Simulation summary

With RPBE, we obtain for the MoSi4W(1 0 0) surface in C2/m (slab thickness = 11.7 Å) (remark: doubtful: it includes the strain energy of another functional's geometry) a surface energy of 2.29 J/m². Calculations on CdHg4Te5 in R3m with PET-MAD-S 1.6+D3(BJ) (machine-learned potential) yield a lowest optical phonon at the zone centre (negative if imaginary) of 12.67 cm⁻¹. Calculations on a 2D sheet of BN in P-6m2 (4 monolayers) with DFT-LDA yield a computed band gap of 4.17 eV. Measurements on BN (P-6m2) find an optical gap of 5.83 eV (film, 1 layer, UV-vis absorption). Calculations on AlAs4Ga3 in Pm-3m with DFT (PBE) (remark: doubtful) yield a density of states within about 0.4 eV of the Fermi level of 0.495 states/eV per atom. Calculations on the neutral point defect Sn(Si) in GeSiSn2 in R3m (28-atom supercell, elemental reference states) with DFT (PBEsol) yield a formation energy of -0.14 eV. Calculations on La3Pd2 in R-3 with rSCAN yield a density of states within about 0.4 eV of the Fermi level of 0.999 states/eV per atom. With PBE+D3(BJ), we obtain for a 2D sheet of Ga2SeTe in R3m (3 monolayers) (remark: doubtful) an electron affinity of 3.86 eV. With DFT (PBEsol), we obtain for the point defect Cu(Mg) in MgN2Si in P3m1 (sublattice concentration 1/9) a net spin moment of the cell of 0.999 μB and a largest spin moment on one atom of 0.348 μB. Calculations on AsFe4P in P4mm with MACE-MPA-0 (machine-learned potential) (remark: not the ground state) yield a shear modulus (Hill average) of 30.92 GPa, a Young's modulus (Hill average) of 85.61 GPa, an elastic constant C11 of 142.6 GPa, an elastic constant C12 of 94.88 GPa, an elastic constant C13 of 109.2 GPa and an elastic constant C33 of 245.5 GPa. Calculations on the point defect W(Hf) (site 3 of 3) in Hf5N6Zr in P-6m2 (20% W-doped) with DFT (PBE) yield a density of states within about 0.4 eV of the Fermi level of 0.348 states/eV per atom. With DFT (PBE), we obtain for the neutral point defect W(Ir) in Ir2O8RuW in Cmmm (24-atom supercell, elemental reference states) a formation energy of -3.20 eV. With HSE06 hybrid DFT, we obtain for a 2D sheet of PbSb2Te4 in R-3m (2 monolayers) a computed band gap of 0.64 eV. With revTPSS, we obtain for the point defect Hf(Cr) in fluorite-type CrH2 (sublattice concentration 1/8) (remark: not the ground state; doubtful) a net spin moment of the cell of 15.31 μB. With DFT-LDA, we obtain for the neutral point defect Va(S) (next to 3 V) in MoS4V in P-6m2 (24-atom simulation cell) a density of states within about 0.4 eV of the Fermi level of 0.240 states/eV per atom. With r2SCAN meta-GGA, we obtain for the point defect Ga(Sn) in S4SnSr2 in Ama2 (sublattice concentration 1/4) a lattice constant a of 9.917 Å, a lattice constant b of 10.37 Å, a lattice constant c of 7.311 Å, a mean distance from the doped site to its 4 nearest neighbours of 2.295 Å and a change in volume per atom of -1.787 %. With r2SCAN+rVV10, we obtain for the (010) surface of FeAsS in P21/c (11.2 Å film) (remark: doubtful) an electron affinity of 4.75 eV.